Simulation summary

Compound & Symmetry & Case & Theory & Remark & Result & expt. \\
\hline
AsCdSbSn & R3m & +3% uniaxial deformation along [0001] & HSE & - & density of states within about 0.2 eV of the Fermi energy 0.018 states/eV per atom; E_strain 5.446 meV atom⁻¹; axial stress under uniaxial loading (tensile positive) 1.762 GPa & - \\
ZrGeO4 & Cmmm & -2.25% uniaxial strain along [100] & rigid-ion Morse (force field) & - & E_strain 6.524 meV atom⁻¹; axial stress under uniaxial loading (tensile positive) -8.460 GPa & - \\
L12 Pd3Sn & - & +3.6% (001) biaxial strain & AM05 & without LO-TO splitting & maximum zone-center phonon frequency (no LO-TO splitting) 203 1/cm & - \\
CoHfNiZr & Amm2 & -1% (001) biaxial strain & GGA-PBEsol & - & lowest q = 0 optical phonon frequency ν_opt (minus sign if imaginary) 108.6 1/cm & - \\
HgK2SnTe4 & I-42m & - & PET-OMAD-S (machine-learned potential) & - & c44 4.61 GPa; Poisson's ratio (Hill) 0.300; polycrystalline P-wave velocity 2.311 km/s; transverse elastic wave velocity in the polycrystal 1.236 km/s; θD from elastic constants 128.2 K & - \\
AlPdRhZn & P4mm & - & SOGGA & - & θD from elastic constants 389.3 K & - \\
AuNb3 & Pm-3n & -1.5% (111) biaxial strain & HSE & - & lowest q = 0 optical phonon frequency ν_opt (minus sign if imaginary) 71.34 1/cm & - \\
CoSiTa4 & I422 & -1.6% uniaxial deformation along [110] & GGA-PBEsol & - & density of states within about 0.2 eV of the Fermi energy 0.871 states/eV per atom; E_strain 3.828 meV atom⁻¹; axial stress under uniaxial loading (tensile positive) -5.094 GPa & - \\
Be3Mg3Se4Te2 & P3m1 & keeping the Cd3Be3Se4Te2 lattice & r²SCAN & - & average nearest-neighbor distance 2.424 Å; mean distance between the magnesium site and the 4 closest atoms 2.624 Å & - \\
BaAgSO & Pmmm & - & HSEsol & - & density of states within about 0.4 eV of the Fermi energy 0.168 states/eV per atom & - \\
Mo2S8TiW & P-6m2 & - & GFN1-xTB (tight binding) & doubtful: it relaxed to a cell whose proportions differ from the given one's by over 8% & mean atomic volume 17.4 Å³/atom & - \\
LaNi2Al3 & P6/mmm & - & MACE-MPA-0 (machine-learned potential) & - & mean atomic volume 17.1 Å³/atom & LaNi2Al3 (Cmcm): volume = 17.06 Å³/atom (diffraction) \\
AlGa4Sb6Tl & P3m1 & - & rev-vdW-DF2 & - & calculated energy gap 0.00 eV & - \\
phi-AgIn2 & I4/mcm & at 0.5 GPa & HISS & - & lowest q = 0 optical phonon frequency ν_opt (minus sign if imaginary) 54.30 1/cm & - \\
Mg8In & I4/mmm & - & GGA-PBEsol & - & bulk elastic modulus 40 GPa & - \\
InPSi & R3m & - & PET-OMAD-S (machine-learned potential) & - & Hill-averaged shear modulus GH 34.75 GPa; E_Hill 89.43 GPa; c11 116.1 GPa; c12 49.29 GPa; c13 38.96 GPa; c33 144.0 GPa & - \\